Within DFT-PBE, monoclinic BeB₆ [No. 12] is found to have a formation energy of 0.26 eV per atom. Measurements on BeB6 (phase not stated) find a formation enthalpy of -26 kcal/mol (298 K).

Within r2SCAN+U, rhombohedral FeF3 [R-3c] is found to have a magnetic moment of 0.00 μB per atom.

tetragonal SrLa₂H₈ [No. 139] was studied in hybrid DFT (HSE06), where its volume equals 12.1 Å³ per atom.

Within r2SCAN+U+rVV10, orthorhombic CoCrO₂(OH)₂ [No. 26] is found to have a magnetic moment of 0.00 μB per atom.

YOsIrB2 [C2/c] was studied in DFT (r2SCAN), where its volume equals 14.6 Å³ per atom.

CaRuCuAs2 [P4/nmm] was studied in r2SCAN+rVV10, where its magnetic moment equals 0.00 μB per atom.

Within PBE0, RbF3 [C2/m] is found to have a formation energy of -1.40 eV per atom.

tetragonal Ni₂Be₂Si [No. 139] was studied in DFT (r2SCAN), where its density equals 5.74 g/cm³, its energy above competing phases equals 64 meV/atom, its cohesive energy equals 4.69 eV/atom and its states at Fermi level equals 0.29 per eV per atom.

triclinic RbGaGe₂S₆ [No. 1] was studied in r2SCAN+rVV10, where its energy given off on taking up O2 equals 4.32 eV per molecule and its mass that the first step takes up as O2 equals 24.3 %.

Within hybrid DFT (HSE06), Ba5Hf4Zr2O17 [Cmmm] is found to have a magnetic moment of 0.00 μB per atom.

tetragonal Ba₂CaSi₂O₇ [No. 113] was studied in DFT (r2SCAN), where its density equals 4.05 g/cm³, its energy above competing phases equals 21 meV/atom and its cohesive energy equals 6.21 eV/atom.

tetragonal SrCu₃O₄ [No. 123] was studied in DFT (r2SCAN), where its volume equals 13.3 Å³ per atom.

Within vdW-DF-cx, LuOF [P4/nmm] is found to have a magnetic moment of 0.00 μB per atom.

tetragonal Tl₂CuNiFeS₄ [No. 93] was studied in HSE06+D3, where its formation energy equals -0.49 eV per atom.

Within r2SCAN+D4, triclinic (AsH₂Cl)(PH₂Cl) [No. 1] is found to have a density of 2.16 g/cm³ and an energy above competing phases of 128 meV/atom.

Within r2SCAN+rVV10, NiICl [R3m] is found to have a largest atomic moment of 1.48 μB, a magnetisation of 0.00 T and a lead of parallel spins over the best other order of -4.7 meV per magnetic atom.

tetragonal TlCu₄Se₃ [No. 123] was studied in r2SCAN+rVV10, where its density equals 7.62 g/cm³, its energy above competing phases equals 20 meV/atom, its cohesive energy equals 3.61 eV/atom and its states at Fermi level equals 0.33 per eV per atom.

Within DFT (r2SCAN), monoclinic CuMnO₂ [No. 12] is found to have a calculated least direct gap of 1.12 eV.

Within hybrid DFT (HSE06), hexagonal Bi₃Te₃BrCl₂ [No. 185] is found to have a calculated band gap of 1.77 eV.

Within hybrid DFT (HSE06), matlockite-type PbIF is found to have a formation energy of -1.55 eV per atom.

B2 MgAg was studied in DFT (r2SCAN), where its bulk modulus equals 71 GPa. Experimentally, it has a bulk modulus of 66.2 GPa (beta', single crystal, 250 K, from single-crystal elastic constants).

Within r2SCAN+D4, monoclinic CuCl₂ [No. 14] is found to have a density of 3.80 g/cm³. When CuCl2 (tolbachite, C2/m) is measured, the density is 3.4 g/cm³.

Within r2SCAN+U, LuInF6 [R-3] is found to have a density of 4.92 g/cm³.

Within r2SCAN+rVV10, brannerite-type MgV₂O₆ is found to have a volume of 10.9 Å³ per atom. When MgV2O6 (C2/m) is measured, the volume is 11.28 Å³/atom (diffraction).

trigonal Mn₂PN₃ [No. 144] was studied in r2SCAN+rVV10, where its volume equals 10.7 Å³ per atom.

monoclinic NaMnF₄ [No. 12] was studied in DFT (r2SCAN) (remark: the magnetic order is undecided), where its magnetic moment equals 0.67 μB per atom.

HgCr2Se4 [Fd-3m] was studied in DFT (r2SCAN), where its magnetic moment equals 0.86 μB per atom. In experiments on it, the saturation moment per atom is 0.806 μB (spinel).

Within DFT (r2SCAN), cubic La₃Rh₃As₄ [No. 220] is found to have a volume of 21.7 Å³ per atom.

Within DFT-PBE, monoclinic KLiBe₂Cl₆ [No. 15] (spin-paired calculation) is found to have a density of 2.02 g/cm³ and a cohesive energy of 3.50 eV/atom.

AgSi2BP4 [I-42m] was studied in HSEsol, where its volume equals 16.6 Å³ per atom.

tetragonal Ba₂Ge [No. 136] was studied in DFT-PBE, where its formation energy equals -0.36 eV per atom.

ScFe2 [Fd-3m] was studied in DFT (r2SCAN), where its density equals 5.97 g/cm³, its energy above competing phases equals -76 meV/atom, its cohesive energy equals 4.62 eV/atom and its states at Fermi level equals 0.63 per eV per atom.